According to PET-OMat-S (machine-learned potential), WMoN₂ (Pmm2, No. 25) (remark: without LO-TO splitting) has a highest optical phonon frequency at Γ of 583 cm⁻¹.
According to PBE+D3(BJ), CaMgCl₄ (C2/m, No. 12) (+2% uniaxial strain parallel to [010]) (remark: without LO-TO splitting) has a highest optical phonon frequency at Γ of 314 cm⁻¹.
At the SevenNet-0+D3(BJ) (machine-learned potential) level, rock-salt strontium monoxide (remark: without LO-TO splitting) shows a highest optical phonon frequency at Γ of 212 cm⁻¹. Experiment gives SrO (Fm-3m) a highest zone-centre phonon of 224.2 cm⁻¹ (TO mode).
According to DFT (PBEsol), Rb₂CdSe₂O₆ (R-3m, No. 166) (remark: without LO-TO splitting) has a highest optical phonon frequency at Γ of 790 cm⁻¹.
According to Stillinger-Weber (force field), Zn₂STe (P3m1, No. 156) (biaxially strained by -2.25% in the (11-20) plane, cell otherwise fixed) (remark: without LO-TO splitting) has a highest optical phonon frequency at Γ of 440 cm⁻¹.
At the MACE-MPA-0+D3(BJ) (machine-learned potential) level, BaPbSn₂O₆ (Cm, No. 8) (remark: without LO-TO splitting) shows a highest optical phonon frequency at Γ of 663 cm⁻¹.
At the DFT (PBE) level, rock-salt ZrC (Fm-3m) (remark: without LO-TO splitting) shows a highest optical phonon frequency at Γ of 419 cm⁻¹. Experimentally, it has a zone-centre TO phonon of 13 THz, or 434 cm⁻¹ (zone-centre optical mode, TO and LO not distinguished).
According to DFT (PBE), magnesium monosulfide (P3m1, No. 156) (biaxially strained by +2% in the (0001) plane, cell otherwise fixed) (remark: without LO-TO splitting) has a highest optical phonon frequency at Γ of 393 cm⁻¹. In experiments on unstrained MgS (Fm-3m), the highest zone-centre phonon is 240 cm⁻¹ (infrared spectroscopy).
At the DFT (PBEsol) level, HgTe (F-43m) (remark: without LO-TO splitting) shows a highest optical phonon frequency at Γ of 111 cm⁻¹. Experiment gives HgTe (zinc blende, F-43m) a highest zone-centre phonon of 116 cm⁻¹ (film, 1.5 K, resonant Raman scattering).
At the CHGNet 0.3.0 (machine-learned potential) level, K2SeOF4 (Cmcm) (remark: without LO-TO splitting) shows a highest optical phonon frequency at Γ of 893 cm⁻¹.
According to MACE-MPA-0 (machine-learned potential), CaLaFeTiO₆ (F-43m, No. 216) (remark: without LO-TO splitting) has a highest optical phonon frequency at Γ of 663 cm⁻¹.
According to DFT (LDA), InAl₂P₃ (I-4m2, No. 119) (remark: without LO-TO splitting) has a highest optical phonon frequency at Γ of 433 cm⁻¹.
At the PET-OMAD-S (machine-learned potential) level, In3Ga2AlP6 (C222) (remark: without LO-TO splitting) shows a highest optical phonon frequency at Γ of 408 cm⁻¹.
According to DFT (r2SCAN), GeSi₅N₈ (I-4, No. 82) (remark: without LO-TO splitting) has a highest optical phonon frequency at Γ of 956 cm⁻¹.
At the DFT (PBEsol) level, Hf₃SnO₈ (I-42m, No. 121) (remark: without LO-TO splitting) shows a highest optical phonon frequency at Γ of 705 cm⁻¹.
According to DFT (LDA), MoWS₄ (P-6m2, No. 187) (biaxially strained by +1% in the (0001) plane) (remark: without LO-TO splitting) has a highest optical phonon frequency at Γ of 468 cm⁻¹.
According to r²SCAN+D3(BJ)-ATM, SrHgPI (Pmm2, No. 25) (cell parameters taken from SrHgPBr) (remark: without LO-TO splitting) has a highest optical phonon frequency at Γ of 352 cm⁻¹.
At the WC level, BaSrHf₂O₆ (Fm-3m, No. 225) (remark: without LO-TO splitting) shows a highest optical phonon frequency at Γ of 849 cm⁻¹.
According to PET-OMAD-S (machine-learned potential), MgCdZn2S4 (P3m1) (remark: without LO-TO splitting) has a highest optical phonon frequency at Γ of 384 cm⁻¹.
According to PET-OMat-S (machine-learned potential), Na3As-type trisodium antimonide (+3% uniaxial strain parallel to [1-100]) (remark: without LO-TO splitting) has a highest optical phonon frequency at Γ of 190 cm⁻¹.
According to SevenNet-l3i5 (machine-learned potential), EuGeSb₂ (P3m1, No. 156) (remark: doubtful: it relaxed to a cell whose proportions differ from the given one's by over 8%; without LO-TO splitting) has a highest optical phonon frequency at Γ of 217 cm⁻¹.
At the GFN1-xTB (tight binding) level, TiSi₃C₄ (P3m1, No. 156) (remark: without LO-TO splitting) shows a highest optical phonon frequency at Γ of 780 cm⁻¹.
At the revPBE+D3(BJ) level, zinc germanium dinitride (P3m1, No. 156) (remark: without LO-TO splitting) shows a highest optical phonon frequency at Γ of 755 cm⁻¹. When ZnGeN2 (Pna21) is measured, the highest zone-centre phonon is 785.9 cm⁻¹ (single crystal, polarized micro-Raman).
At the SevenNet-l3i5 (machine-learned potential) level, InGaScAlSe₆ (R3, No. 146) (remark: without LO-TO splitting) shows a highest optical phonon frequency at Γ of 257 cm⁻¹.